Computed values

When ScInN2 (space group P4/mmm) is calculated with r2SCAN+rVV10, the atomic volume is 12 A^3/atom. Experimentally, HgI (I4/mmm) has a volume of 35.39 Å³/atom (diffraction). We ran LDA on the mercury iodide HgI (space group P63mc) (remark: doubtful: it relaxed to a cell whose proportions differ from the given one's by over 8%) and found that its atomic volume is 32 A^3/atom. When the sodium zinc germanide NaZn2Ge2 (space group I4/mmm) (uniaxial strain ∥ [001]: +1%) is calculated with LDA, the atomic volume is 18 A^3/atom. When the cadmium manganese telluride CdMnTe2 (space group Cm) ((001) plane strained biaxially by -1.5%) is calculated with CHGNet 0.3.0 (machine-learned potential), the atomic volume is 34 A^3/atom.